Compound & Symmetry & System & Theory & Result & measured \\
\hline
(130) orthorhombic Pd₃Ge₂ surface & #63 & - & r2SCAN+rVV10 & surface energy 1.3 J/m² & - \\
BaAg2Zn3 & Cmcm & (311) surface & r²SCAN & surface energy 0.8 J/m² & - \\
orthorhombic NaO₃ (sodium ozonide) & #44 & - & r2SCAN+U, at 300 K with vibrations & volume at 300 K with vibrations by r2SCAN+U 13.53 Å³ per atom & volume = 13.33 Å³/atom (diffraction) \\
La(CN2)Cl & P21/m & temperature: 300, mass of: Cl, mass: 1.0 & Boltzmann equation in r2SCAN, with Cl's mass set to 1 & mean lattice thermal conductivity at 300 K by the Boltzmann equation in r2SCAN, with one element's mass changed 6.54 W/(m K); lattice thermal conductivity in its best direction at 300 K by the Boltzmann equation in r2SCAN, with one element's mass changed 7.83 W/(m K); lattice thermal conductivity in its worst direction at 300 K by the Boltzmann equation in r2SCAN, with one element's mass changed 4.69 W/(m K); ratio of the best direction's lattice thermal conductivity to the worst's at 300 K by the Boltzmann equation in r2SCAN, with one element's mass changed 1.67; mean lattice thermal conductivity with one isotope of each element at 300 K by the Boltzmann equation in r2SCAN, with one element's mass changed 6.55 W/(m K); mean width of the phonons, as a share of their frequency, at 300 K by the Boltzmann equation in r2SCAN, with one element's mass changed 1.89 % & - \\
K3TbCl6 & P21/c & (010) surface & r²SCAN & surface energy 0.2 J/m² & - \\
MgZr2Cu & P4mm & - & r²SCAN & width of the hyperbolic range of photon energy 0.00 eV; chroma C* 2; lightness L* 82.5; redness a* 1; yellowness b* 2; least plasma energy over polarisations 3.63 eV & - \\
tetragonal Sr₂Cu₂ZnO₂S₂ & #139 & - & PBEsol & formation energy -1.5 eV per atom & - \\
1T-SnSe2 & P-3m1 & temperature: 900, bands: hse06, carriers: holes, doping: 19 & perturbation theory (r2SCAN) & electronic permittivity, as AMSET was given it 9.2 & - \\